DFT results

monoclinic chromium(II) sulfide; MACE-MPA-0 (a learned potential that was trained on PBE), at its own relaxed structure and not DFT's (remark: in space group P6_3/mmc); heat of formation: -0.46 eV per atom [experiment: formation enthalpy = -155.65 kJ/mol, or -0.8066 eV/atom (monoclinic, 298 K)]
Magnéli phase V5O9; revPBE; heat of formation: -2.19 eV per atom [experiment: formation enthalpy = -3380.4 kJ/mol, or -2.5025 eV/atom (298 K)]
Ag5SbS4 (Cmc21); GGA-PBE; heat of formation: -0.11 eV per atom
RbBa2P5O15 (Pc); r²SCAN+D3; heat of formation: -2.70 eV per atom
orthorhombic potassium thioantimonate; revPBE; heat of formation: -0.87 eV per atom
Cs2Hg3S4 (Ibam); revPBE+D3; heat of formation: -0.63 eV per atom
silicon tetraiodide (Pa-3); HSE; heat of formation: -0.46 eV per atom [experiment: formation enthalpy = -189.5 kJ/mol (298 K)]
GdRu2 (P63/mmc), on the r2SCAN structure; RPA; heat of formation: -0.21 eV per atom [experiment: formation enthalpy = -65.1 kJ/mol (powder, direct synthesis calorimetry)]